DFT results

rhombohedral MgO (space group R3m); PET-OMAD-S (machine-learned potential); cell volume per atom: 12 Å³ per atom; vs measured: MgO (Fm-3m): volume = 9.35 Å³/atom (300 K, diffraction)
rhombohedral Zn4HgTe5 (space group R3m), +3% [1-100] uniaxial strain, lateral dimensions fixed; r²SCAN (remark: without LO-TO splitting); maximum zone-center phonon frequency (no LO-TO splitting): 189 cm-1
In4AlP3Sb2 (space group Imm2), at 8 GPa; HSE06; cell length a: 4.138 Å; b-axis lattice constant: 4.167 Å; cell parameter along the c axis: 29.25 Å; density: 5.417 g/cc; mean nearest-neighbour (NN) spacing: 2.510 Å; shortest center-to-vertex distance in the Sb coordination polyhedron: 2.554 Å
monoclinic HgCu2SiS4 (space group Pc); PET-OMat-S (machine-learned potential); compression modulus: 69 GPa
monoclinic HgZnCd2Te4 (space group Pm); HSE06; mean Hg–neighbor distance (4 nearest neighbors): 2.824 Å; mean Zn–neighbor distance (4 nearest neighbors): 2.698 Å
VAg2 (space group Cmcm); LDA (remark: not the ground state; doubtful: it includes the strain energy of another functional's geometry); formation energy: 0.4 eV/atom
orthorhombic Ag2POF5 (space group Imm2); HSE06; computed electronic band gap: 3.8 eV
rhombohedral GaRuSr2 (space group R3m); PBEsol+DMFT; largest long-lived d-shell local moment in the paramagnetic state: 0.085 Bohr magnetons; max. instantaneous d moment: 1.380 Bohr magnetons; quasiparticle mass renormalisation: 1.091
LiSr2LaSe4 (space group P2/m); HSE06; speed of sound (shear waves, polycrystal): 2.378 km s⁻¹; θ_D from the mean sound velocity: 256.9 K
rhombohedral BiTlSTe (space group R3m); rSCAN; computed direct band gap: 0.776 eV
tetragonal Ni2Zr3Hf (space group P4mm); AM05; computed electronic band gap: 0.0 eV
trigonal Ag3CoC6P6 (space group P-31m); PBEsol (remark: doubtful); CBM effective mass: 0.97 mₑ
monoclinic Cu2MgSiS3Se (space group Cm); HISS+SOC; compression modulus: 74 GPa
tetragonal TaBa2S2Se2 (space group I4/mmm); r²SCAN; formation energy: -1.9 eV/atom
monoclinic In4Hg4Sr3Ba (space group Pm), at the lattice parameters of BaSr3Zn4In4; r²SCAN; mean nearest-neighbour (NN) spacing: 3.007 Å; mean first-shell distance at the Hg site: 2.911 Å
monoclinic MoO2I2 (space group C2/c), 4 GPa; r²SCAN+rVV10; cell length a: 16.41 Å; b-axis lattice constant: 3.845 Å; cell parameter along the c axis: 7.364 Å; density: 5.600 g/cc; mean nearest-neighbour (NN) spacing: 2.140 Å; maximum first-shell O–neighbour separation r_max: 1.864 Å
Fe6Co4NiPd (space group C2/m); PET-OMat-S (machine-learned potential) (remark: doubtful: the cell and its end members may not have kept one structure); ΔE_mix vs. Cmmm Fe3Co2Ni and Cmmm Fe3Co2Pd: 10.57 meV per atom
KAuTe (space group P63/mmc); PBEsol; c44: 10.63 GPa; VRH Poisson's ratio: 0.276; aggregate compressional wave velocity V_P: 2.888 km s⁻¹; speed of sound (shear waves, polycrystal): 1.607 km s⁻¹; θ_D from the mean sound velocity: 170.1 K
cubic AgCu4Y (space group F-43m), at the lattice parameters of YPd4Ag; r²SCAN; intrinsic resistivity at 300 K: 39 uOhm cm
RbRhTe2 (space group P-3m1); B3LYP; computed electronic band gap: 1.5 eV
monoclinic W4Nb2Ta2BC3 (space group Cm); PET-OMat-S (machine-learned potential); G_Hill: 116.7 GPa; E_Hill: 303.6 GPa; highest phonon frequency at q = 0 for the cell used in the calculation: 731.3 cm-1; ΔE_mix vs. Pm TaNbW2C2 and Pm TaNbW2B2: -21.70 meV per atom; VRH Poisson's ratio: 0.301; aggregate compressional wave velocity V_P: 5.472 km s⁻¹
rhombohedral Zn2CdBeTe4 (space group R3m); MACE-MPA-0 (machine-learned potential) (remark: without LO-TO splitting); maximum zone-center phonon frequency (no LO-TO splitting): 469 cm-1
orthorhombic PtIr5 (space group Cmmm), +1% biaxial strain parallel to (001); r²SCAN; lowest ω_opt(Γ) (< 0 if imaginary): 99.02 cm-1
orthorhombic Ir2MoTa (space group Cmmm); PBEsol (remark: without LO-TO splitting); maximum zone-center phonon frequency (no LO-TO splitting): 221 cm-1